{"formula": "AgInSiSe4", "sg": "I-4", "xc": "DFT-PBEsol", "formation energy from the elements [eV/atom]": -0.41}
{"formula": "ScNiAlN", "sg": "P4/nmm", "case": "(101) surface, 9.4 Å film", "xc": "DFT-PBEsol", "surface energy σ [J m-2]": 1.64}
{"formula": "CoNbGe2", "sg": "P4/nmm", "case": "(101) surface, 13.5 Å film", "xc": "BEEF-vdW", "remark": "doubtful: it includes the strain energy of another functional's geometry", "surface energy σ [J m-2]": 1.63}
{"formula": "Sc2Ir2O7", "sg": "Fd-3m, no. 227", "case": "point defect O(i)[0], 44-atom cell", "xc": "hybrid DFT (HSE06)", "density of states within about 0.4 eV of the Fermi energy [states/eV per atom]": 0.208}
{"formula": "CaNbBi2O8", "sg": "Cmmm", "case": "(010) surface, 10.7 Å film", "xc": "HSE12", "remark": "doubtful: it includes the strain energy of another functional's geometry", "surface energy σ [J m-2]": 0.51}
{"formula": "BaMgPdAl(11-20) surface", "sg": "R3m, no. 160", "case": "11.2 Å film", "xc": "hybrid DFT (HSE06)", "calculated Eg [eV]": 0.00}
{"formula": "CsZnAs", "sg": "C2/m", "xc": "hybrid DFT (HSE06)", "remark": "doubtful", "mh* (harmonic average over directions) [mₑ]": 0.335}
{"formula": "Rb2NiS2", "sg": "Immm, no. 71", "xc": "DFT-PBEsol", "calculated Eg [eV]": 0.59}
{"formula": "Y3Ag3SnSe8", "sg": "R-3m", "case": "Cd substituting for Ag, 1 in 6", "xc": "DFT (r2SCAN)", "a-axis lattice constant [Å]": 8.210, "lattice constant c [Å]": 19.61, "average distance from the dopant site to its 6 nearest neighbors [Å]": 2.846, "per-atom volume change ΔV/V0 [%]": -0.106}
{"formula": "HfPd2Au6", "case": "(100)-oriented film, about 12 Å thick (on the ordered crystal's own axes)", "xc": "DFT-PBEsol", "workfunction [eV]": 4.75}
{"formula": "delafossite PtCoO2", "case": "point defect Re(Co), 1 in 7", "xc": "DFT (LDA)", "remark": "doubtful", "density of states within about 0.4 eV of the Fermi energy [states/eV per atom]": 0.491, "spin polarization ratio near the Fermi energy [%]": -3.16, "total magnetization of the cell [μB]": 2.281}
{"formula": "Sr2Pd4P3(100) surface", "sg": "I-4m2, no. 119", "case": "4.2 Å film", "xc": "DFT (r2SCAN)", "density of states within about 0.2 eV of the Fermi energy [states/eV per atom]": 0.476}
{"formula": "YScCu", "sg": "P4/nmm, no. 129", "xc": "DFT (r2SCAN)", "density of states within about 0.4 eV of the Fermi energy [states/eV per atom]": 1.076}
{"formula": "MgLaPd", "sg": "P-62m", "case": "(10-10) surface, 19.8 Å film", "xc": "r2SCAN+SOC", "density of states within about 0.2 eV of the Fermi energy [states/eV per atom]": 0.797}
{"formula": "Fr2SnI4(001) surface", "sg": "I4/mmm, no. 139", "case": "9.6 Å film", "xc": "PET-MAD-S 1.6+D3(BJ) (machine-learned potential)", "surface energy σ [J m-2]": 0.14}
{"formula": "LuMn4Al8", "sg": "C2/m, no. 12", "case": "point defect Pb(Al) (14-fold site), 1 in 16", "xc": "DFT-PBEsol", "density of states within about 0.4 eV of the Fermi energy [states/eV per atom]": 0.692}
{"formula": "Pb4S3Se(010) surface", "sg": "P21/m, no. 11", "case": "10.5 Å film", "xc": "DFT (LDA)", "VBM depth below vacuum [eV]": 4.84}
{"formula": "Sc4Pt2AgCu", "sg": "R-3m, no. 166", "case": "point defect Cu(Ag)[0], 32-atom cell, from the pure elements", "xc": "hybrid DFT (HSE06)", "remark": "doubtful: it includes the strain energy of another functional's geometry", "E_form [eV]": -0.14}
{"formula": "NbMo3S3Se5", "sg": "Cm, no. 8", "xc": "mBEEF", "density of states within about 0.4 eV of the Fermi energy [states/eV per atom]": 0.322}
{"formula": "NiCr2S4(001) surface", "sg": "C2/m, no. 12", "case": "10.3 Å film", "xc": "DFT-PBEsol", "nearest-neighbor distance averaged over all atoms [Å]": 2.173, "film thickness (nucleus to nucleus) [Å]": 9.659, "shortest interatomic distance [Å]": 2.065}
{"formula": "BaIr2GaSn", "sg": "P4/nmm, no. 129", "xc": "DFT (r2SCAN)", "a-axis lattice constant [Å]": 4.478, "lattice constant c [Å]": 10.84}
{"formula": "EuFe2P2", "sg": "I4/mmm, no. 139", "xc": "DFT-PBEsol", "magnetic moment [μ_B/atom]": 1.36, "experiment": "net moment 1.34 μB/atom (roughly, at 2 K, by magnetisation, on a polycrystal)"}
{"formula": "SrAg2Zn(11-20) surface", "sg": "R3m, no. 160", "case": "6.8 Å film", "xc": "rev-vdW-DF2", "remark": "doubtful: it includes the strain energy of another functional's geometry", "surface energy σ [J m-2]": 0.77}
{"formula": "Zn8STe7", "sg": "R3m, no. 160", "case": "point defect v(Te)[0] (site 4 of 7), 48-atom cell, from the pure elements", "xc": "r2SCAN+D3(BJ)-ATM", "remark": "doubtful: it includes the strain energy of another functional's geometry", "E_form [eV]": 3.86}